DFT results

HSE06 gives rhombohedral BaSrSe2O6 in No. 148 a calculated band gap Eg of 5.72 eV.

r2SCAN+rVV10 predicts that hexagonal AgCuAl2O4 in No. 187 ((0001) biaxial strain, ε = -1%) has a calculated minimum direct band gap of 2.290 eV.

r²SCAN gives trigonal YScCu2Ga2 in No. 164 (pressure: 9 GPa) a lowest ω_opt(Γ) (< 0 if imaginary) of 97.94 cm⁻¹.

r²SCAN predicts that TiPtHg in P4/nmm (+3.6% shear strain between [100] and [001]) (remark: without LO-TO splitting) has an ω_max(Γ) of 259 cm⁻¹.

mBJ predicts that tetragonal SrGa2SiN4 in No. 121 (in the unit cell of CaGa2SiN4) has a calculated minimum direct band gap of 3.111 eV.

HSE06 gives zinc blende MgTe an atomic volume of 33.8 Å3/atom. In experiments on MgTe (P63mc), the volume is 33.00 Å³/atom (diffraction).

PET-OMAD-S (machine-learned potential) predicts that triclinic InGaTeS5 in No. 1 has a Voigt–Reuss–Hill shear modulus of 5.82 GPa, a Young's modulus E in the Hill approximation of 15.22 GPa, a maximum zone-centre phonon frequency ω_max of the modelled cell of 373.9 cm⁻¹, a Poisson's ratio from the Hill-averaged bulk and shear moduli of 0.307, a polycrystalline longitudinal elastic wave velocity vl of 2.398 km s⁻¹ and a vt (polycrystal) of 1.265 km s⁻¹.

AM05 gives rhombohedral PdInAu2Sn2 in No. 160 (remark: doubtful: it includes the strain energy of another functional's geometry) a formation energy per atom of -0.20 eV per atom.

DD-PBE0 gives triclinic Cs3RbPd2Te2Se2 in No. 1 a calculated band gap Eg of 1.70 eV.

PBEsol predicts that tetragonal NbRuPt2 in No. 123 has a ΘD (elastic) of 419.2 K.

r²SCAN predicts that Be2Cd2SeTe3 in Amm2 has an atomic volume of 27.0 Å3/atom.

r²SCAN predicts that Ti6AlSn in P4/mmm has an atomic volume of 17.2 Å3/atom.

r²SCAN predicts that Sc4Pt3 in R-3m has a bulk resistivity at room temperature of 28.9 micro-ohm cm.

HSE06 predicts that hexagonal MgSrCu2 in No. 194 (in the unit cell of MgLaCu2) has a calculated band gap Eg of 0.00 eV.

r²SCAN gives ScZn3InO6 in R3m a cell length a of 3.357 Å, a lattice parameter c of 41.91 Å, a ρ_calc of 5.505 g/cm³ and a mean nearest-neighbour distance of 1.989 Å.

r2SCAN+D3(BJ)-ATM gives CaMg2CdO4 in Cmmm (-1.5% biaxial strain in the (001) plane) an atomic volume of 11.3 Å3/atom.

PET-MAD-S 1.6 (machine-learned potential) gives tetragonal HfSnGe2O8 in No. 82 a K0 of 218 GPa.

r2SCAN+rVV10 gives tetragonal LaNbO4 in No. 141 an atomic volume of 16.4 Å3/atom. Experiment gives LaNbO4 (C2/c) a volume of 13.95 Å³/atom (diffraction).

r²SCAN predicts that Ga2AlPTe3 in Cm (remark: without LO-TO splitting) has an ω_max(Γ) of 387 cm⁻¹.

r2SCAN+rVV10 gives CrIrTe in Cmcm (+1.2% shear strain between [010] and [001]) an average DOS within approximately ±0.2 eV of the Fermi level of 0.357 states/eV per atom.

HSE06 gives tetragonal HfSnO4 in No. 141 a calculated minimum direct band gap of 4.355 eV.

PET-MAD-S 1.6 (machine-learned potential) predicts that PbO2 in I41/amd (-3% biaxial strain in the (100) plane) has an atomic volume of 15.5 Å3/atom. As measured, unstrained PbO2 (P42/mnm) has a volume of 13.88 Å³/atom (diffraction).

HSE06 gives hexagonal Ti2S in No. 194 an atomic volume of 15.7 Å3/atom. In the lab, Ti2S (Pnnm) shows a volume of 14.72 Å³/atom (diffraction).

r2SCAN+D3(BJ) gives trigonal MgZn7O8 in No. 156 ((0001) biaxial strain, ε = +3%) a mean clamped-ion dielectric constant of 4.096 and a directionally averaged long-wavelength refractive index of 2.024.